{"compound": "Y4Rh7Si6", "space_group": "Im-3m", "method": "DFT (r2SCAN)", "formation energy [eV/atom]": -1.09}
{"compound": "C11H15NO4", "space_group": "P21", "method": "r²SCAN+rVV10", "formation energy [eV/atom]": -0.34}
{"compound": "Sc6AsP2Se3", "space_group": "C2/m", "method": "DFT (r2SCAN)", "formation energy [eV/atom]": -1.82}
{"compound": "K2LiCdF6", "space_group": "Fm-3m", "method": "DFT (r2SCAN)", "formation energy [eV/atom]": -2.58}
{"compound": "C22H28F2O9", "space_group": "C2", "method": "r²SCAN+rVV10", "formation energy [eV/atom]": -0.42}
{"compound": "CsCuFe2Cl8", "space_group": "C2/m", "method": "r²SCAN+U+rVV10", "formation energy [eV/atom]": -1.18}
{"compound": "vanadium phosphide", "space_group": "I41md", "method": "DFT (r2SCAN)", "formation energy [eV/atom]": -0.89, "lab value": "VP (P63/mmc): formation enthalpy -255.2 kJ/mol (298 K)"}
{"compound": "La4MgTe7", "space_group": "Cm", "method": "r²SCAN+rVV10", "formation energy [eV/atom]": -1.68}
{"compound": "Ni15PtGe4", "space_group": "P4/mmm", "method": "DFT (r2SCAN)", "formation energy [eV/atom]": -0.19}
{"compound": "Pd5PtSn2", "space_group": "Pbam", "method": "DFT (r2SCAN)", "formation energy [eV/atom]": -0.49}
{"compound": "Hf2InP", "space_group": "R-3m", "method": "DFT (r2SCAN)", "formation energy [eV/atom]": -0.81}
{"compound": "Ti2Mn2RuIrSi2", "space_group": "P-4m2", "method": "DFT (r2SCAN)", "formation energy [eV/atom]": -0.68}
{"compound": "TaW3", "space_group": "Immm", "method": "DFT (r2SCAN)", "formation energy [eV/atom]": -0.09}
{"compound": "RbSeF5", "space_group": "Pnma", "method": "DFT (r2SCAN)", "formation energy [eV/atom]": -2.25}
{"compound": "C11H14O8", "space_group": "P21", "method": "r²SCAN+rVV10", "formation energy [eV/atom]": -0.50}
{"compound": "post-perovskite sodium zinc fluoride", "method": "DFT (r2SCAN)", "formation energy [eV/atom]": -2.76, "lab value": "NaZnF3 (Pnma): formation enthalpy -1344 kJ/mol (powder, 298 K, solution calorimetry in nitric acid)"}